Calculated properties

| Crystal | Space group | System | observed | Functional | Remark | Cell volume per atom [Å³ per atom] |
|---|---|---|---|---|---|---|
| Mn2NiAuSb2 | R3m | - | - | DFT-PBEsol | - | 18.8 |
| tetragonal Cd<sub>2</sub>SeTe | P-4m2 | (001) biaxial strain, ε = -2.4% | - | bond-order (force field) | - | 30.0 |
| cubic Cr<sub>3</sub>AlN | Pm-3m | - | - | MACE-MPA-0 (machine-learned potential) | - | 11.3 |
| cubic La<sub>2</sub>MgTl | Fm-3m | - | - | PET-OMat-S (machine-learned potential) | - | 31.4 |
| rhombohedral Li<sub>2</sub>NbBiO<sub>6</sub> | R3 | (0001) biaxial strain, ε = +2.4% | - | DFT-PBEsol | - | 12.4 |
| Co3SSe2 | P4/nmm | - | - | DFT (LDA) | doubtful | 15.7 |
| CsSnBrCl2 | P4/mmm | - | - | DFT-PBE | - | 37.4 |
| cubic CaTiO<sub>3</sub> | Pm-3m | - | CaTiO3 (Pnma): volume = 11.17 Å³/atom (diffraction) | DFT (LDA) | - | 11.1 |
| orthorhombic BaBiO<sub>2</sub>I | Cmcm | - | volume = 24.69 Å³/atom (diffraction) | r2SCAN+D3(BJ) | - | 25.0 |
| cubic Fe | Fm-3m | (110) biaxial strain, ε = +3% | unstrained Fe (Fm-3m): volume = 11.58 Å³/atom (diffraction) | MEAM (force field) | - | 12.0 |
| Cd3Hg2S5 | I-4m2 | - | - | DFT (LDA) | - | 24.4 |
| orthorhombic FePtPdNi | Pmmm | (010) biaxial strain, ε = -2.4% | - | SevenNet-0 (machine-learned potential) | - | 13.3 |
| Cd2AsF | R3m | at 2 GPa | - | DFT (LDA) | doubtful: it relaxed to a cell whose proportions differ from the given one's by over 8% | 16.4 |
| hexagonal GeSiO<sub>4</sub> | P-6m2 | - | - | PW91 | - | 19.7 |
| LiFeP | P4/nmm | +3% uniaxial strain along [001] | - | DFT (LDA) | - | 12.8 |
| tetragonal WNi | P4/mmm | (001) biaxial strain, ε = +0.8% | - | rSCAN | - | 13.0 |
| rhombohedral LiPF<sub>6</sub> | R-3 | (0001) biaxial strain, ε = +2% | - | PET-OMAD-S (machine-learned potential) | - | 11.7 |
| tetragonal Co<sub>3</sub>Ni<sub>2</sub>Si<sub>10</sub> | I4/mmm | (110) biaxial strain, ε = -2.4% | - | MACE-MPA-0 (machine-learned potential) | - | 12.9 |
| Sn5Ge3O8 | Cm | - | - | r2SCAN+rVV10 | - | 16.4 |
| rhombohedral In<sub>7</sub>P<sub>5</sub>As<sub>2</sub> | R3m | +2.4% strain applied along the [0001] axis | - | DFT-PBEsol | - | 26.5 |
| rhombohedral Co<sub>4</sub>SiGe<sub>3</sub> | R3 | - | - | DFT-PBE | - | 12.1 |
| cubic Zn<sub>4</sub>TeSe<sub>3</sub> | P-43m | - | - | Stillinger-Weber (force field) | - | 24.3 |
| BaSrHfZrO6 | Pmmm | - | - | PET-OMat-S+D3(BJ) (machine-learned potential) | - | 14.4 |
| hexagonal Co<sub>3</sub>Zn<sub>2</sub>O<sub>8</sub> | P6<sub>3</sub>mc | (0001) biaxial strain, ε = -1% | - | SevenNet-0+D3(BJ) (machine-learned potential) | - | 9.8 |